Calculated properties

Q: What does r²SCAN give for zinc-blende AlP (space group F-43m) (+1.6% uniaxial strain along [110])?
A: The energy difference ΔE with respect to the unstrained lattice is 2.176 meV/atom and the σ (uniaxial, tension positive) is 2.113 GPa.

Q: What does GGA-PBEsol give for ordered Hf$_{0.75}$Ti$_{0.25}$N (space group Pm$\bar{3}$m) (+2.4% [111] uniaxial strain)?
A: The density of states N(E) averaged over approximately E$_{F}$ ± 0.2 eV is 0.366 states/eV per atom, the energy difference ΔE with respect to the unstrained lattice is 6.485 meV/atom and the σ (uniaxial, tension positive) is 8.316 GPa.

Task: estimate the GGA-PBEsol result for Al$_{2}$O$_{2}$Se (space group I4/mmm).
Answer: wavenumber of the lowest-lying optical phonon at the Brillouin zone centre (negative if imaginary) -87.63 cm^-1

Task: estimate the GGA-PBE result for ScAlSi2O7 (space group C2).
Answer: conduction-band effective mass 1.72 m₀

Q: What does GGA-PBEsol give for MnCoNi6 (space group P4/mmm)?
A: The density of states N(E) averaged over approximately E$_{F}$ ± 0.2 eV is 1.180 states/eV per atom, the spin polarization near the Fermi level is -60.88 % and the largest atomic spin magnetic moment is 3.224 μB.

Q: What does GGA-PBE give for MoNb6N7 (space group R-3m)?
A: The density of states N(E) averaged over approximately E$_{F}$ ± 0.4 eV is 0.515 states/eV per atom.

Task: estimate the DFT-LDA result for WMoS3Se (space group Cm) (+1.5% biaxial strain in the (100) plane).
Answer: conduction-band effective mass 0.52 m₀

Task: estimate the GGA-PBEsol result for β-quartz silicon(IV) oxide.
Answer: density ρ 2.420 g/cm3, average nearest-neighbour interatomic distance 1.613 angstrom, unit-cell parameter a 5.072 angstrom, lattice parameter c 5.552 angstrom and d$_{min}$(Si–any atom) 1.613 angstrom
Experiment gives it a density of 2.533 g/cm³ (high quartz (hexagonal, called α in source), high-temperature form) and a = 5.01, c = 5.47 Å (β-quartz, high-temperature phase).

Task: estimate the GGA-PBEsol result for TaNbC2 (space group P-6m2).
Answer: density of states N(E) averaged over approximately E$_{F}$ ± 0.2 eV 0.452 states/eV per atom and Fermi velocity averaged over the Fermi surface 5.913 10⁵ m/s

Q: What does GGA-PBEsol give for Sr$_{2}$OCl$_{2}$ (space group Cmmm)?
A: The conduction-band effective mass is 0.60 m₀.

Q: What does GGA-PBE give for thiospinel copper thiochromite?
A: The enthalpy of formation is -0.64 eV atom⁻¹.

Task: estimate the r²SCAN result for YSc2In3N6 (space group Cm).
Answer: volume 12.6 Å³ per atom

Task: estimate the WC result for a sheet of WMoTe4 (-1.2% biaxial strain in its plane).
Answer: calculated band gap 1.15 eV

Task: estimate the GGA-PBEsol result for Pt2Cu2InAl (space group P-6m2) (remark: doubtful: it includes the strain energy of another functional's geometry).
Answer: enthalpy of formation -0.36 eV atom⁻¹

Task: estimate the GGA-PBE result for fcc palladium.
Answer: density ρ 11.54 g/cm3, average nearest-neighbour interatomic distance 2.787 angstrom, unit-cell parameter a 3.942 angstrom and ⟨d⟩ from the Pd site to its 12 NNs 2.787 angstrom
When it is measured, the density is 12 g/cm³ (at STP) and a = 3.89 Å (fcc).

Task: estimate the GGA-PBEsol result for Al$_{6}$PAs$_{2}$Sb$_{3}$ (space group P3m1) (+1.5% (0001) biaxial strain).
Answer: ε$_{zz}$ (z normal to the (0001) plane) -0.806 %

Q: What does GGA-PBE give for ordered Cs$_{0.5}$Na$_{0.5}$F (space group R$\bar{3}$m) (under biaxial strain of +1.5% in the (0001) plane, other dimensions fixed)?
A: The energy difference ΔE with respect to the unstrained lattice is 1.098 meV/atom and the mean in-plane normal stress in the tension-positive convention is 0.892 GPa.

Q: What does rVV10 give for Fe2AsBr (space group P3m1) (at 4 GPa)?
A: The calculated band gap is 0.00 eV.

Q: What does GGA-PBEsol give for ordered Mg$_{0.5}$Cd$_{0.5}$SnO$_{3}$ (space group R3) (uniaxial strain ∥ [1$\bar{1}$00]: +2%, transverse dimensions constant)?
A: The average nearest-neighbour interatomic distance is 2.082 angstrom, the minimum first-shell distance around Sn is 2.054 angstrom and the first-shell Sn bond distance (max.) is 2.148 angstrom.

Q: What does GLLB-SC give for GeSiO4 (space group C2) (+4.5% uniaxial strain along [001], other dimensions held)?
A: The calculated E$_{g}$^dir is 7.594 eV.

Q: What does HSE give for Cd2MnO4 (space group Fmmm)?
A: The magnetic moment is 0.00 μB/atom.

Task: estimate the GGA-PBEsol result for CdMnTe2 (space group Pmmm) (+1.2% shear strain between [010] and [100]).
Answer: magnetic moment 0.00 μB/atom

Task: estimate the rigid-ion Morse (force field) result for ilmenite-type magnesium metastannate (+0.75% [0001] uniaxial strain).
Answer: energy difference ΔE with respect to the unstrained lattice 0.384 meV/atom and σ (uniaxial, tension positive) 1.407 GPa

Q: What does GGA-PBEsol give for In2AuCl3 (space group P-3m1)?
A: The enthalpy of formation is -0.44 eV atom⁻¹.

Task: estimate the GGA-PBEsol result for Ag$_{2}$GeO$_{2}$ (space group C2/c) (uniaxial strain ∥ [001]: +3%, transverse dimensions constant).
Answer: directionally averaged hole effective mass (harmonic mean) 0.861 m₀, energy difference ΔE with respect to the unstrained lattice 3.980 meV/atom and σ (uniaxial, tension positive) 2.974 GPa

Task: estimate the MACE-MPA-0 (machine-learned potential) result for NaInCu$_{2}$O$_{4}$ (space group Amm2).
Answer: volume 12.1 Å³ per atom

Q: What does GGA-PBE give for W2Si3C5 (space group R3m) (-2% uniaxial strain along [0001])?
A: The density of states N(E) averaged over approximately E$_{F}$ ± 0.2 eV is 0.285 states/eV per atom.

Q: What does rev-vdW-DF2 give for SnSSe (space group P6$_{3}$mc) (at the lattice parameters of WSSe)?
A: The density of states N(E) averaged over approximately E$_{F}$ ± 0.2 eV is 0.714 states/eV per atom.

Q: What does HSE06@PBE give for wurtzite aluminium antimonide?
A: The calculated E$_{g}$^dir is 1.508 eV.
Experiment gives AlSb (F-43m) a smallest direct gap of 2.22 eV.

Task: estimate the GGA-PBEsol result for HgZnPI (space group Pmm2) (+1% biaxial strain in the (001) plane).
Answer: directionally averaged hole effective mass (harmonic mean) 0.387 m₀, energy difference ΔE with respect to the unstrained lattice 1.266 meV/atom and mean in-plane normal stress in the tension-positive convention 0.746 GPa

Q: What does GGA-PBE give for Hf2SiGe (space group Pmmm)?
A: The density of states N(E) averaged over approximately E$_{F}$ ± 0.2 eV is 0.445 states/eV per atom.

Q: What does rigid-ion Morse (force field) give for ordered Mg$_{0.125}$Zn$_{0.875}$O (space group Pm) (+1.6% [010] uniaxial strain)?
A: The volume is 11.7 Å³ per atom.